Computed values

We ran PBEsol on Y$_{3}$AlO$_{6}$ in R3, no. 146 and found that its volume per atom is 12.5 A^3/atom.
When In$_{5}$P$_{4}$Sb in R3m, no. 160 ((0001)-plane biaxial strain: -1%) is calculated with PBEsol, the volume per atom is 26.7 A^3/atom.
We ran PBEsol+SOC on AuBe in Pm$\bar{3}$m, no. 221 and found that its volume per atom is 12.5 A^3/atom. When AuBe (P213) is measured, the volume is 12.71 Å³/atom (diffraction).
When Sc3InN4 in R-3m (-1.5% uniaxial strain along [0001]) is calculated with PET-OMAD-S+D3(BJ) (machine-learned potential), the volume per atom is 11.1 A^3/atom.
When PdNi$_{3}$ in C2/m, no. 12 (+0.8% uniaxial strain parallel to [001]) is calculated with MEAM (force field), the volume per atom is 12.1 A^3/atom.
When rock-salt titanium(IV) carbide is calculated with optB88-vdW, the volume per atom is 10.2 A^3/atom. Experiment gives it a volume of 10.13 Å³/atom (diffraction).
We ran rev-vdW-DF2 on Sn$_{3}$GeO$_{4}$ in Cm, no. 8 and found that its volume per atom is 17.1 A^3/atom.
We ran LDA on Hg$_{5}$Se$_{4}$Te in I$\bar{4}$m2, no. 119 (-1% uniaxial strain parallel to [001]) and found that its volume per atom is 29.2 A^3/atom.